First-principles data

Q: What does HSE06 give for ScAlN$_2$(11$\bar{2}$0) [P3m1] (thickness t = 10.0 Å)?
A: The calculated band gap is 3.2 eV.

Q: What does PBE give for CaNiGeH [P4/nmm]?
A: The calculated band gap is 0.0 eV.

Task: estimate the LDA (VWN) result for a 2D form of ZrSeTe [P3m1] (number of layers: 2).
Answer: calculated band gap 0.0 eV

Q: What does LDA give for Sc$_2$PtZn [Fm$\bar{3}$m]?
A: The calculated band gap is 0.0 eV.

Q: What does PBE give for MgZnSiO$_4$ [Imma]?
A: The calculated band gap is 3.0 eV.

Task: estimate the PBE0@PBE result for a 2D form of MgZnCl$_4$ [C2/m] (number of layers: 2).
Answer: calculated band gap 6.8 eV

Task: estimate the HSE06@PBE result for HfZrSi$_2$O$_8$ [I$\bar{4}$].
Answer: calculated band gap 6.4 eV

Task: estimate the PBE+D3(BJ) result for GaAlAs$_2$ [Cm].
Answer: calculated band gap 1.1 eV

Task: estimate the PBEsol result for a thin (001)-oriented layer of AlTaO$_4$ (slab thickness of about 10 Å).
Answer: calculated band gap 3.0 eV

As measured, GeSe (Pnma) has a band gap of 1.2 eV (optical).
Task: estimate the rSCAN result for orthorhombic GeSe.
Answer: calculated band gap 0.8 eV

As measured, GeS (Pnma) has a band gap of 1.6 eV (nanostructure, 60 layers, absorption edge).
Task: estimate the HSE06@PBE result for a 2D form of orthorhombic GeS [Pnma] (number of layers: 3).
Answer: calculated band gap 2.0 eV

Measurements on bulk SiO2 (amorphous) find a band gap of 8.9 eV (approximate).
Q: What does HSE06@PBE give for the (001) surface of moganite (SiO2) [C2/c] (3.4 Å film)?
A: The calculated band gap is 6.7 eV.

When bulk Si3N4 (amorphous) is measured, the band gap is 5.0 eV (approximate value).
Q: What does HSE06@PBE give for beta-Si$_3$N$_4$(0001) (thickness t = 5.9 Å)?
A: The calculated band gap is 3.6 eV.

Q: What does r2SCAN give for PbCdSnTe$_3$ [Cm]?
A: The calculated band gap is 0.0 eV.

In experiments on BeSe (F-43m), the band gap is 4.2 eV.
Q: What does GW (G0W0 from PBE) give for zincblende BeSe [F$\bar{4}$3m]?
A: The calculated band gap is 3.7 eV.

Task: estimate the RPBE result for In$_2$PBr(100) [Pmn2$_1$] (thickness t = 8.3 Å).
Answer: calculated band gap 0.6 eV